Simulation summary

compound, symmetry, case, expt., functional, theoretical lowest direct bandgap [eV]
quartz (silicon dioxide), P3_221, "(0001)-oriented surface, 7.3 Å thick", "bulk SiO2 (P42/mnm): optical gap = 8.75 eV (single crystal, 290 K, optical absorption threshold)", PBE+D3, 3.722